Computed values

When RuCs2ONI5 in #62 is calculated with r2SCAN+rVV10, the density is 4.75 g/cm³, the energy above competing phases is 42 meV/atom and the cohesive energy is 3.24 eV/atom.

We ran r2SCAN on germanium oxide in #122 and found that its net magnetic moment is 0.00 μB per atom.

When Ti2NCl2 in #164 is calculated with r2SCAN+rVV10, the formation energy is -1.97 eV per atom.

We ran r2SCAN+rVV10 on chalcopyrite zinc silicon nitride and found that its density is 4.96 g/cm³, its energy above competing phases is 6 meV/atom and its cohesive energy is 5.04 eV/atom.

We ran r2SCAN+rVV10 on SiTeS in #9 and found that its density-of-states mass of the electrons is 1.84 mₑ, its electron mass in the lightest direction is 0.47 mₑ, its electron mass in the heaviest direction is 1.09 mₑ, its electrons' distance to the next band at their edge is 0.23 eV, its density-of-states mass of the holes is 0.73 mₑ and its hole mass in the lightest direction is 0.51 mₑ.

When GaAsH2Cl2 in Imm2 (start: r²SCAN) is calculated with G0W0@r2SCAN, the least direct gap by G0W0 from r2SCAN is 5.01 eV and the excess of the least direct gap over the band gap by G0W0 from r2SCAN is 0.06 eV.

When MnMgSeS in #33 is calculated with r2SCAN, the net magnetic moment is 0.00 μB per atom.

We ran r2SCAN+rVV10 on Ba5SrC12O12N12 in R-3 and found that its formation energy is -1.41 eV per atom.

We ran r2SCAN+rVV10 on AlSc3O in #221 and found that its net magnetic moment is 0.00 μB per atom.

We ran r2SCAN+rVV10 on CaCsHF2 in #123 and found that its net magnetic moment is 0.00 μB per atom.

Measurements on La2CuO4 (Cmce) find a volume of 13.63 Å³/atom (diffraction). When T-lanthanum copper oxide in #139 is calculated with r2SCAN+rVV10, the volume is 13.3 Å³ per atom.

We ran r2SCAN on SnTlAs in #156 and found that its density is 7.64 g/cm³, its energy above competing phases is 13 meV/atom, its cohesive energy is 2.79 eV/atom and its states at Fermi level is 0.27 per eV per atom.

When HgLiSI in #33 is calculated with r2SCAN+rVV10, the density is 5.44 g/cm³, the energy above competing phases is -8 meV/atom and the cohesive energy is 2.53 eV/atom.

When SnRa3S4 in #36 is calculated with HSE06, the theoretical band gap is 2.72 eV.

When Cu2LuSi2 in #139 is calculated with r2SCAN, the formation energy is -0.57 eV per atom.

When AlLiCs2As2 in #72 is calculated with PBEsol, the density is 4.39 g/cm³.